Simulation summary

crystal & space group & observed & functional & volume [Å³/atom] \\
\hline
Cs2ScVF6 & I4/mmm & - & r2SCAN+U & 19 \\
Ag1 Te3 & Im-3m & Ag1 Te3 (R3m): volume 28.44 Å³/atom (diffraction) & DFT-r2SCAN & 29 \\